Formula & Symmetry & System & Method & Remark & Calculated bandgap [eV] & expt. \\
\hline
monoclinic In$_2$BiGaS$_6$ & Cm, no. 8 & - & optB88-vdW & - & 1.18 & - \\
cubic Na$_2$KSb & Fm$\bar{3}$m, no. 225 & (001) in-plane biaxial strain of +1.6% & HSE06@PBE & - & 1.33 & Na2KSb (cubic, Fm-3m): band gap 1.0 eV (p-type photocathode) \\
orthorhombic Au$_2$MoTa & Pmmm, no. 47 & - & hybrid DFT (HSE06) & - & 0.00 & - \\
orthorhombic PdRb$_2$OSe & Imm2, no. 44 & +3.6% shear, axes [010] and [001] & MVS & - & 1.10 & - \\
LiPr2O3H & Immm & - & DFT (r2SCAN) & doubtful: so small a gap may close between the k-points & 0.03 & - \\
tetragonal CuSbSiTe$_4$ & I$\bar{4}$, no. 82 & - & v2-sregTM & - & 0.00 & - \\
triclinic Mo$_8$W$_2$NbTa & P$\bar{1}$, no. 2 & (100) in-plane biaxial strain of +1.2% & hybrid DFT (HSE06) & - & 0.00 & - \\
rhombohedral PbSnO$_3$ & R3, no. 146 & - & B3LYP+SOC & - & 3.11 & PbSnO3 (Fd-3m): band gap 2.8 eV (powder, UV-vis diffuse reflectance) \\
tetradymite-type Sb$_2$SeTe$_2$ & - & - & hybrid DFT (HSE06) & - & 0.20 & band gap 0.34 eV (296 K, optical transmission) \\
tetragonal TiWSi$_2$ & P4mm, no. 99 & - & DFT (r2SCAN) & - & 0.00 & - \\
rhombohedral RhV$_2$C & R3m, no. 160 & - & HISS & - & 0.00 & - \\
trigonal Ti$_2$VSiC$_4$ & P3m1, no. 156 & constrained to the WTi$_2$SiC$_4$ lattice & r²SCAN+rVV10 & - & 0.00 & - \\
triclinic Ba$_4$Si$_2$Se$_3$S$_5$ & P1, no. 1 & - & CAM-B3LYP+SOC & - & 6.32 & - \\
tetragonal GaNiMn & I4mm, no. 107 & - & OFR2 & - & 0.00 & - \\
SbNS2F6 & C2/m & at 2 GPa & DD-PBE0 & - & 4.79 & - \\
orthorhombic Ta$_2$CN & Amm2, no. 38 & - & vdW-DF-cx & - & 0.00 & - \\
Sn3TeSeI2 & Cm, #8 & - & OFR2 & - & 0.81 & - \\
rhombohedral Ca$_4$P$_2$ClI & R$\bar{3}$m, no. 166 & - & hybrid DFT (HSE06) & - & 2.42 & - \\
orthorhombic BiBa$_2$KO$_5$ & Immm, no. 71 & - & hybrid DFT (HSE06) & - & 2.95 & - \\
monoclinic Ga$_2$In$_2$S$_3$Se & Cm, no. 8 & - & HSE06+D3(BJ) & - & 1.83 & - \\
monoclinic SnAu$_2$Pd$_3$ & P2/m, no. 10 & - & r²SCAN+SOC & - & 0.00 & - \\
hexagonal GaBr$_2$I & P6$_3$/mmc, no. 194 & (11$\bar{2}$0) in-plane biaxial strain of -0.5% & hybrid DFT (HSE06) & - & 1.81 & - \\
zinc-blende HgTe & - & (001) in-plane biaxial strain of -4.5% & hybrid DFT (HSE06) & - & 0.00 & unstrained HgTe (F-43m): band gap 0 eV (a semimetal, at an unstated temperature) \\
orthorhombic In$_2$Ba & Imma, no. 74 & (001) in-plane biaxial strain of +1.5% & mBEEF & - & 0.00 & - \\